Within r2SCAN+rVV10, rhombohedral InGeTe₂ [R3̄m] is found to have a cell volume per atom of 28 Å^3/atom. monoclinic Fe-Ni compound Fe₅Ni₇ [C2/m] was studied in r²SCAN, where its cell volume per atom equals 11 Å^3/atom. Within r²SCAN, rhombohedral Bi₃ScO₆ (bismuth scandium oxide) [R3̄] is found to have a cell volume per atom of 16 Å^3/atom. Within r2SCAN+rVV10, orthorhombic CuInHfSe₃ (copper indium hafnium selenide) [Cmcm] is found to have a cell volume per atom of 23 Å^3/atom. Within r2SCAN+rVV10, monoclinic CuHg₆Zn₈CmSe₈S₈ [Cm] is found to have a cell volume per atom of 24 Å^3/atom. Within r2SCAN+rVV10, monoclinic Na₆HfSn₂S₉ (sodium hafnium tin sulfide) [C2/m] is found to have a cell volume per atom of 21 Å^3/atom. cubic Au₂Al₃Si (gold aluminum silicide) [Pn3̄m] was studied in r²SCAN, where its cell volume per atom equals 18 Å^3/atom. Within r2SCAN+rVV10, cubic MgBe₃₁C₁₆ (magnesium beryllium carbide) [I4̄3m] is found to have a cell volume per atom of 7 Å^3/atom. Within r²SCAN, monoclinic ZnTeO₄ [P2/c] is found to have a cell volume per atom of 11 Å^3/atom. cubic Cr₃Al₂C (chromium aluminum carbide) [P4₁32] was studied in HSE06, where its cell volume per atom equals 13 Å^3/atom. Within r²SCAN, triclinic Na₄Sb₂O₅ [P1̄] is found to have a cell volume per atom of 15 Å^3/atom. Within r2SCAN+rVV10, tetragonal PbSe₂ (lead selenide) [I4/mcm] is found to have a cell volume per atom of 27 Å^3/atom. Within r²SCAN, Lu7GeNb7WO32 [P1] is found to have a cell volume per atom of 12 Å^3/atom. Within r²SCAN, cubic Zr-Co compound Zr₅Co₄ [I4̄3m] is found to have a cell volume per atom of 17 Å^3/atom. Within r²SCAN, SrV2O6 [Pbcn] is found to have a cell volume per atom of 12 Å^3/atom. Measurements on SrV2O6 (Pnma) find a volume of 12.49 Å³/atom (diffraction). Within r²SCAN, W2OsRh3 [Pmn21] is found to have a cell volume per atom of 14 Å^3/atom. orthorhombic Mo₂PdB₂ (molybdenum palladium boride) [Pmmn] was studied in r²SCAN, where its cell volume per atom equals 11 Å^3/atom. Within r2SCAN+rVV10, monoclinic CdAl₂Br₈ (cadmium aluminum bromide) [Pc] is found to have a cell volume per atom of 31 Å^3/atom. cubic BaRhSi (barium rhodium silicide) [P2₁3] was studied in r²SCAN, where its cell volume per atom equals 24 Å^3/atom. Within HSE06, tetragonal ordered In₀.₅Al₀.₅F₂ [P4/mbm] is found to have a cell volume per atom of 14 Å^3/atom. Sc18Hf4Zn41 [P1] was studied in r²SCAN, where its cell volume per atom equals 17 Å^3/atom. Within r²SCAN, trigonal LiCrTe₂ (lithium chromium telluride) [P3̄m1] is found to have a cell volume per atom of 24 Å^3/atom. monoclinic In₃Ti₈O₁₇ (indium titanium oxide) [C2/m] was studied in r²SCAN, where its cell volume per atom equals 13 Å^3/atom. Within r²SCAN, triclinic In₁₄Ge₆SeS₂₈ [P1̄] is found to have a cell volume per atom of 23 Å^3/atom.